When the (110) surface of Ti2NbCo (P4/mmm) (8.5 Å film) is calculated with r2SCAN, the specific surface energy is 2.07 J/m2. When the (110) surface of wolframite-type MgMoO4 (P2/c) (10.9 Å film) is calculated with TASK, the electron affinity χ is 4.39 eV. We ran HSE06 on a 2D slab of ordered GeS<sub>1.5</sub>Te<sub>0.25</sub>Se<sub>0.25</sub> and found that its electronic DOS in a window of about ±0.4 eV centered on the Fermi energy is 0.112 states/eV per atom. When Ge substituting for Si (site 3 of 3) in PtPdSi (Pm) (1 in 12) is calculated with PBEsol, the substitution energy E<sub>sub</sub> is 0.89 eV. We ran HISS on Ti<sub>2</sub>FePtSb<sub>2</sub> (titanium iron platinum antimonide) (I-42d) and found that its theoretical smallest direct gap is 1.681 eV and its reciprocal of the direction-averaged inverse hole effective mass is 0.543 m0. We ran mTASK on a neutral vacancy on the yttrium sublattice in LaYPd<sub>6</sub> intermetallic (P4/mmm) (32-site supercell) and found that its electronic DOS in a window of about ±0.4 eV centered on the Fermi energy is 0.543 states/eV per atom. When a neutral aluminum-on-gallium antisite (4-fold site) in Ba<sub>2</sub>ZnGa<sub>3</sub>Al<sub>4</sub> intermetallic (P-4m2) (pure-element reservoirs, 30-atom supercell) is calculated with optPBE-vdW (remark: doubtful: it includes the strain energy of another functional's geometry), the energy of formation is 0.19 eV. When In<sub>2</sub>Al intermetallic (C2/c) is calculated with vdW-DF3-opt1 (remark: doubtful), the electronic DOS in a window of about ±0.4 eV centered on the Fermi energy is 0.410 states/eV per atom. When the (010) surface of BeCdSe<sub>2</sub> (beryllium cadmium selenide) (Pmc2<sub>1</sub>) (13.9 Å slab) is calculated with SevenNet-l3i5 (machine-learned potential), the specific surface energy is 0.33 J/m2. Experimentally, undoped Sb2Te3 (R-3m) has a band gap of 0.28 eV. We ran HSE12 on Cu substituting for Sb in rhombohedral Sb2Te3 (R-3m) (12.5% Cu) and found that its theoretical largest E<sub>g</sub> near the Fermi energy is 0.771 eV and its theoretical HOMO-LUMO gap is 0.000 eV. When Pt substituting for Au in AuNiSb (F-43m) (1 in 8) is calculated with SCAN+rVV10 (remark: doubtful: the cell isn't fully relaxed), the substitution energy E<sub>sub</sub> is -0.24 eV. When the (010) surface of CaLaNiCu intermetallic (Amm2) (5.9 Å slab) is calculated with SevenNet-l3i5 (machine-learned potential), the specific surface energy is 0.78 J/m2.